Benchmark for CsScH2As2O8 (P21/c)

Volume: calculated: r2SCAN meta-GGA 13.96 Å³/atom; r2SCAN+rVV10 13.64 Å³/atom | measured: 13.90 Å³/atom (293 K, diffraction)